Calculated properties

Within SevenNet-0 (machine-learned potential), L10 FePt [P4/mmm] is found to have a cell volume per atom of 14.1 A^3/atom. Experiment gives it a volume of 13.70 Å³/atom (diffraction).
TaNbNi [Cmmm, No. 65] was studied in N12, where its cell volume per atom equals 15.2 A^3/atom.
Within LAK, L12 TiPd3 (under uniaxial strain of -1.5% in the [111] direction) is found to have a cell volume per atom of 15.6 A^3/atom. Experimentally, unstrained TiPd3 (Pm-3m) has a volume of 13.94 Å³/atom (diffraction).
Au2InPdSb2 [R3m, No. 160] was studied in HSE06 hybrid DFT, where its cell volume per atom equals 23.0 A^3/atom.
Within r2SCAN+SOC, A15 Nb3Au (+1% equibiaxial strain in (110)) is found to have a cell volume per atom of 17.9 A^3/atom. In experiments on unstrained Nb3Au (Pm-3n), the volume is 17.73 Å³/atom (diffraction).
ordered In0.25Al0.75Sb [I-42m, No. 121] was studied in PET-OMat-S+D3(BJ) (machine-learned potential), where its cell volume per atom equals 30.5 A^3/atom.
Within r2SCAN meta-GGA, indium niobate [F-43m, No. 216] is found to have a cell volume per atom of 29.4 A^3/atom. Measurements on InNbO4 (P2/c) find a volume of 11.96 Å³/atom (diffraction).
Within PET-OMat-S (machine-learned potential), ReGaSi [P4/nmm, No. 129] is found to have a cell volume per atom of 14.0 A^3/atom.